First-principles data

PBE+D3 run on InAs [Cmcm] finished: atomic volume = 24.1 A^3/atom; vs expt.: InAs (F-43m): volume 27.79 Å³/atom (diffraction)
PBEsol run on VMnAs [P4/nmm, tetragonal], biaxially strained by +0.75% in the (100) plane (remark: doubtful: the cells may differ in a second way, such as a distortion that only some of them made, so their differences needn't come from the stated change) finished: atomic volume = 13.5 A^3/atom; vs expt.: unstrained VMnAs (P4/nmm): volume 14.97 Å³/atom (diffraction)
MACE-MPA-0 (machine-learned potential) run on In3PSb2 [Fmm2, orthorhombic] (remark: doubtful: the cell's symmetry or starting geometry may have kept it from a lower structure) finished: atomic volume = 26.2 A^3/atom
AM05 run on Ta3NbC4 [Fmmm, orthorhombic] finished: atomic volume = 11.0 A^3/atom